DFT results

Hf2IrRhFe2Ga2 (P-4m2)
functional: r2SCAN
reflectance at 589 nm: 51.28 %
refractive index at 589 nm: 4.354
extinction coefficient at 589 nm: 2.661
refractive index at 193 nm: 1.815
extinction coefficient at 193 nm: 2.466

InSb2Se4 (Cm), Cm order
functional: MACE-MPA-0 (machine-learned potential)
remark: doubtful: it includes the strain energy of another functional's geometry
formation energy: -0.31 eV per atom

Ag2ZnF4 (I4/mmm)
functional: GW (G₀W₀@HSE06)
calculated smallest direct gap: 5.055 eV

C4H5N2O3P (P21/c), at 2 GPa
functional: LDA
mean electron effective mass: 2.19 electron masses

Sr3Cu2Fe2O5S2 (I4/mmm), -2% biaxial strain in the (001) plane
functional: PBEsol+DMFT
largest lasting moment of a d shell in the paramagnet: 4.604 μB
largest instantaneous moment of a d shell: 4.640 μB

Fe3Ge (Fm-3m), +1% uniaxial strain along [111]
functional: PBEsol
density of states within about 0.2 eV of the Fermi level: 0.764 states/eV per atom
mean Fermi velocity: 2.728 10⁵ m/s
spin polarisation near the Fermi level: -21.92 %
largest spin moment on one atom: 2.528 μB
magnetocrystalline anisotropy (positive for an easy axis): 0.000 meV/atom
magnetocrystalline anisotropy per volume (positive for an easy axis): -0.002 MJ/m³
experimental value: unstrained Fe3Ge (Pm-3m): ordered moment 2.2 μB (for Fe, magnetization and Mossbauer spectroscopy)

FrCrS2 (R-3m)
functional: HSE06
elastic Debye temperature: 284.3 K

ZrGeO4 (P21/c)
functional: r2SCAN
calculated band gap: 3.17 eV

Bi2WO6 (Aea2), +1% biaxial strain in the (100) plane
functional: HSE06
calculated band gap: 3.65 eV

LiZn2AlSe4 (I-4)
functional: PBEsol
formation energy: -0.85 eV per atom

MgCd2Zn3S6 (P3m1), +2% biaxial strain in the (11-20) plane
functional: SCAN0
calculated smallest direct gap: 3.263 eV

CsIO3 (R3m), -0.8% biaxial strain in the (0001) plane
functional: PET-OMat-S (machine-learned potential)
volume: 21.7 Å³ per atom
experimental value: unstrained CsIO3 (R3m): volume 20.37 Å³/atom (296 K, diffraction)

HfNb3N4 (C2/m)
functional: PET-MAD-S 1.6 (machine-learned potential)
bulk modulus: 274 GPa

Cd3PbTe4 (Pm-3m)
functional: PET-MAD-S 1.6 (machine-learned potential)
shear modulus (Hill average): 24.31 GPa
Young's modulus (Hill average): 61.98 GPa
elastic constant C11: 90.85 GPa
elastic constant C12: 23.40 GPa
elastic constant C44: 19.48 GPa
Poisson's ratio (Hill average): 0.275

ordered Nb0.375Ta0.625 (P4/mmm)
functional: BLYP
density of states within about 0.2 eV of the Fermi level: 1.428 states/eV per atom

C8H7NO2 (P21)
functional: vdW-DF2
remark: doubtful
hole mass (harmonic mean over directions): 2.422 m_e

NaBiW2O8 (C2/m)
functional: PET-MAD-S 1.6 (machine-learned potential)
volume: 13.3 Å³ per atom

LaSb (P4/mmm)
functional: r2SCAN
volume: 30.5 Å³ per atom
experimental value: LaSb (Fm-3m): volume 33.93 Å³/atom (diffraction)

Ta3Nb2Rh (P4/mmm), +1.5% biaxial strain in the (001) plane
functional: optB88-vdW
density of states within about 0.2 eV of the Fermi level: 0.822 states/eV per atom

MgIrRuCoC (Pmmm)
functional: HSE06
calculated band gap: 0.00 eV

Rb2Ag2HfS4 (C222)
functional: PBEsol
volume: 26.4 Å³ per atom

Ba2GaTaO6 (Fm-3m)
functional: PBEsol
remark: doubtful
hole mass (harmonic mean over directions): 1.258 m_e

Pd2AlPb (P21/c)
functional: PBEsol
formation energy: -0.51 eV per atom

Cu6SbSn (P-6m2)
functional: SevenNet-l3i5 (machine-learned potential)
formation energy: 0.04 eV per atom